Calculated properties

yttrium scandium aluminum nitride YSc2Al2N5 in R3m by PBE => unit cell dimension a 3.142 Å, unit-cell edge length c 38.37 Å, density 4.598 g/cm3, avg. NN distance rNN 2.197 Å, min. Sc–1NN distance 2.237 Å, longest Sc–neighbour distance in the first coordination sphere 2.244 Å
MoTa3O8 in Cm, at 6 GPa by LDA => unit cell dimension a 12.68 Å, lattice constant b 3.856 Å, unit-cell edge length c 6.565 Å, density 8.513 g/cm3, avg. NN distance rNN 1.904 Å, average distance from the Ta site to its first coordination shell 1.972 Å
WSiC2 in P63mc, (0001) plane strained biaxially by -1.5% by PBE => unit cell dimension a 3.059 Å, unit-cell edge length c 11.37 Å, density 8.505 g/cm3, avg. NN distance rNN 1.930 Å, min. W–1NN distance 2.039 Å, longest W–neighbour distance in the first coordination sphere 2.121 Å
hafnium cobalt nickel germanide HfCo5NiGe6 in Cmm2, 15 GPa by r2SCAN => unit cell dimension a 4.904 Å, lattice constant b 8.429 Å, unit-cell edge length c 7.570 Å, density 10.27 g/cm3, avg. NN distance rNN 2.381 Å, min. Hf–1NN distance 2.574 Å
AlB5N6 in P3m1, [1-100] axis strained uniaxially by +2% by PBE => unit cell dimension a 2.691 Å, unit-cell edge length c 13.19 Å, density 3.352 g/cm3, avg. NN distance rNN 1.582 Å, min. Al–1NN distance 1.747 Å, longest Al–neighbour distance in the first coordination sphere 1.908 Å
indium gallium aluminum antimonide InGa4AlSb6 in Cm, (001) plane strained biaxially by -1.5% by r2SCAN => unit cell dimension a 14.35 Å, lattice constant b 4.336 Å, unit-cell edge length c 12.53 Å, density 5.413 g/cm3, avg. NN distance rNN 2.650 Å, min. Sb–1NN distance 2.620 Å
In3GaAl3As7 in R3m by PBEsol => unit cell dimension a 4.137 Å, unit-cell edge length c 71.10 Å, density 4.820 g/cm3, avg. NN distance rNN 2.507 Å
Zr4AgCu intermetallic in C2/m by r2SCAN => unit cell dimension a 11.96 Å, lattice constant b 3.249 Å, unit-cell edge length c 6.528 Å, density 7.297 g/cm3, avg. NN distance rNN 2.911 Å, interaxial angle β in the conventional cell 105.7 °
hafnium titanium germanide HfTiGe2 in Cmmm, [010] axis strained uniaxially by +1.5% by PBE => unit cell dimension a 3.836 Å, lattice constant b 4.935 Å, unit-cell edge length c 7.528 Å, density 8.660 g/cm3, avg. NN distance rNN 2.656 Å, min. Hf–1NN distance 2.751 Å
RuNi intermetallic in R-3m, (0001) plane strained biaxially by +1% by r2SCAN => unit cell dimension a 2.627 Å, unit-cell edge length c 12.42 Å, density 10.72 g/cm3, avg. NN distance rNN 2.566 Å, min. Ru–1NN distance 2.566 Å, longest Ru–neighbour distance in the first coordination sphere 2.627 Å
Cu3TeS3Cl in R3m by PBEsol => unit cell dimension a 7.278 Å, unit-cell edge length c 10.14 Å, density 4.819 g/cm3, avg. NN distance rNN 2.293 Å, min. Cl–1NN distance 2.428 Å, longest Cl–neighbour distance in the first coordination sphere 2.428 Å [experimental value: a = 7.35, c = 10.387 Å (diffraction)]
HZO in P21, (100) plane strained biaxially by -0.8% by PBE => unit cell dimension a 5.196 Å, lattice constant b 5.176 Å, unit-cell edge length c 5.309 Å, density 7.874 g/cm3, avg. NN distance rNN 2.083 Å, min. Hf–1NN distance 2.042 Å
NbMoCr2Al2C2 in P3m1 by LDA => unit cell dimension a 2.928 Å, unit-cell edge length c 12.99 Å, density 6.384 g/cm3, avg. NN distance rNN 2.162 Å
hafnium molybdenum nitride HfMoN2 in P-6m2 by PBEsol => unit cell dimension a 3.610 Å, unit-cell edge length c 4.384 Å, density 10.15 g/cm3, avg. NN distance rNN 2.084 Å
sodium barium bismuth oxide NaBa3BiO6 in R-3c by LDA => unit cell dimension a 10.29 Å, unit-cell edge length c 12.01 Å, density 6.690 g/cm3, avg. NN distance rNN 2.284 Å, min. Na–1NN distance 2.457 Å, longest Na–neighbour distance in the first coordination sphere 2.457 Å
Sr2TiSnO6 in P4/mmm, at 5 GPa by PBEsol => unit cell dimension a 5.572 Å, unit-cell edge length c 3.956 Å, density 5.920 g/cm3, avg. NN distance rNN 2.110 Å, min. O–1NN distance 1.920 Å, longest O–neighbour distance in the first coordination sphere 2.020 Å
GaAl2AsSb2 in Imm2, at 3 GPa by PBEsol => unit cell dimension a 4.179 Å, lattice constant b 12.52 Å, unit-cell edge length c 5.892 Å, density 4.762 g/cm3, avg. NN distance rNN 2.493 Å, min. Sb–1NN distance 2.602 Å
wurtzite gallium nitride in P63mc by PBEsol => unit cell dimension a 3.183 Å, unit-cell edge length c 5.185 Å, density 6.114 g/cm3, avg. NN distance rNN 1.946 Å [experimental value: a = 3.18, c = 5.166 Å (hexagonal), density = 6.15 g/cm³ (298 K)]
bismuth ferrite in R3c, (0001) plane strained biaxially by +0.5% by PBEsol (remark: not the ground state) => unit cell dimension a 5.487 Å, unit-cell edge length c 13.31 Å, density 8.980 g/cm3, avg. NN distance rNN 2.034 Å, min. Bi–1NN distance 2.372 Å, longest Bi–neighbour distance in the first coordination sphere 2.439 Å [experimental value: unstrained BiFeO3 (R3c): density = 8.4 g/cm³; unstrained BiFeO3 (rhombohedral perovskite, R3c): a = 5.581, c = 13.876 Å (powder, calcined at 800 C, multiphase sample, XRD Rietveld)]
WMo intermetallic in Ama2, (010) plane strained biaxially by +0.8% by r2SCAN => unit cell dimension a 5.101 Å, lattice constant b 7.077 Å, unit-cell edge length c 7.186 Å, density 14.33 g/cm3, avg. NN distance rNN 2.597 Å, min. W–1NN distance 2.519 Å
In4AlGaSe3S3 in Cm by PBE+D3(BJ) => unit cell dimension a 11.28 Å, lattice constant b 3.903 Å, unit-cell edge length c 13.77 Å, density 5.203 g/cm3, avg. NN distance rNN 2.544 Å, interaxial angle β in the conventional cell 110.6 °
hafnium zirconium sulfide HfZrS4 in Pmmn by PBEsol => unit cell dimension a 4.346 Å, lattice constant b 4.347 Å, unit-cell edge length c 12.60 Å, density 5.552 g/cm3, avg. NN distance rNN 2.524 Å
ZrVSiGe in Pmm2, 7.5 GPa by PBEsol => unit cell dimension a 3.574 Å, lattice constant b 7.210 Å, unit-cell edge length c 4.731 Å, density 6.615 g/cm3, avg. NN distance rNN 2.528 Å, min. Ge–1NN distance 2.480 Å
Tb5Fe6Pb18 intermetallic in F-43m by PBE => unit cell dimension a 14.32 Å